Simulation summary

MgZnSeTe (R3m), +0.8% biaxial strain in the (0001) plane by MGGAC -> computed minimum vertical band gap 3.070 eV
Si3 Sn5 (P-43m, cubic) by HSE03 -> computed minimum vertical band gap 0.250 eV
Ge1 Si2 (Imma, orthorhombic), pressure: 2 GPa by GFN1-xTB (tight binding) -> computed minimum vertical band gap 0.626 eV
K2CuIrH6 (P-3m1), -0.5% biaxial strain in the (0001) plane by evGW0@PBEsol -> computed minimum vertical band gap 3.748 eV
Mg1 N2 Zr1 (Pnma, orthorhombic) by r²SCAN+rVV10 -> computed minimum vertical band gap 1.819 eV
wurtzite CdO by PBE0 -> computed minimum vertical band gap 1.764 eV [lab value: CdO (Fm-3m): smallest direct gap 2.28 eV (100 K, thermoreflectance)]
Cd1 In2 O6 Si1 (R-3, rhombohedral) by evGW0@PBEsol -> computed minimum vertical band gap 2.845 eV
Ba1 Ca1 F4 (Cmcm, orthorhombic) by HSE06 -> computed minimum vertical band gap 7.986 eV
Se3 Sr4 Te1 (P4/mmm, tetragonal) by DSH -> computed minimum vertical band gap 3.399 eV
Bi1 S2 Tl1 (R-3m, rhombohedral), pressure: 1 GPa by r²SCANh -> computed minimum vertical band gap 1.002 eV [lab value: Bi1 S2 Tl1 (R-3m) at ambient pressure: band gap 0.4 eV]
O2 Sn1 (P3<sub>2</sub>21, trigonal) by EV93 -> computed minimum vertical band gap 2.234 eV [lab value: O2 Sn1 (tetragonal, P42/mnm): band gap 3.6 eV]
F6 Li2 Ti1 (P-31m, trigonal), in the Li<sub>2</sub>HfF<sub>6</sub> lattice by HSE06 -> computed minimum vertical band gap 6.860 eV
Li2SrCaBi2 (P-3m1), on the lattice of Li2SrCaSb2 by WC -> computed minimum vertical band gap 0.781 eV
Na2PbSnCl6 (R3), -3% uniaxial strain along [0001] by r²SCAN+D3(BJ) -> computed minimum vertical band gap 3.965 eV
Ga8NP7 (P-4m2), on the lattice of Al8NP7 by HSE06 -> computed minimum vertical band gap 1.440 eV
Hg1 Mg1 O2 (R-3m, rhombohedral), pressure: 4 GPa by DD-r²SCANH -> computed minimum vertical band gap 4.175 eV
Pb4 S1 Se3 (Cm, monoclinic), in the Sn<sub>4</sub>Se<sub>3</sub>S lattice by HSE06 -> computed minimum vertical band gap 1.780 eV
w-BN (P6<sub>3</sub>mc, hexagonal), ε_[1-100] = -1.2%, uniaxial by LMBJ -> computed minimum vertical band gap 9.732 eV [lab value: BN (hexagonal (layered), P63/mmc): smallest direct gap 6.42 eV (film, 300 K, photocurrent excitation spectroscopy)]
Al3 P4 Tl1 (P3m1, trigonal) by rSCAN -> computed minimum vertical band gap 1.404 eV
Al4 Ge1 O10 Sn1 (Amm2, orthorhombic) by mTASK -> computed minimum vertical band gap 5.657 eV
Ba1 O6 Pt1 W1 (P312, trigonal) by HSE06 -> computed minimum vertical band gap 3.380 eV
RbAg2CuS2 (I4/mmm) by HSE06 -> computed minimum vertical band gap 2.042 eV
Ag4 Cs1 K1 Rb2 S4 (C2/m, monoclinic), biaxially strained by +2% in the (100) plane by HSE06 -> computed minimum vertical band gap 1.358 eV, strain energy 6.598 meV atom⁻¹, ⟨σ<sub>∥</sub>⟩ (tension positive) 1.832 GPa
Al2 As3 In3 P2 (Imm2, orthorhombic), +1.5% shear, axes [100] and [001] by HSE06 -> computed minimum vertical band gap 1.462 eV, strain energy 0.841 meV atom⁻¹, shearing stress (τ) 0.718 GPa